We ran rVV10 on cesium titanium sulfide (CsTiS₂) in R3m and found that its atomic volume is 24.0 A^3/atom. In the lab, Ba3P2O8 (R-3m) shows a volume of 14.64 Å³/atom (diffraction). We ran HSE06 hybrid DFT on mazorite (Ba₃P₂O₈) and found that its atomic volume is 14.7 A^3/atom. When AuCu3-type YSn₃ is calculated with AM05, the atomic volume is 25.2 A^3/atom. We ran DFT (PBEsol) on ordered Mg₀.₄Hg₀.₆Te in I-4m2 and found that its atomic volume is 34.1 A^3/atom. We ran MACE-MPA-0 (machine-learned potential) on KGaGeO₄ in C2 and found that its atomic volume is 17.1 A^3/atom. We ran MACE-MPA-0 (machine-learned potential) on ordered Ga₀.₈Al₀.₂As in I-4 and found that its atomic volume is 23.6 A^3/atom. Experiment gives CoPt (P4/mmm) a volume of 13.34 Å³/atom (diffraction). We ran DFT (PBEsol) on CoPt intermetallic in Pnma and found that its atomic volume is 13.0 A^3/atom. We ran PET-MAD-S 1.6 (machine-learned potential) on TaTiNbMo₃ intermetallic in Cm and found that its atomic volume is 16.6 A^3/atom.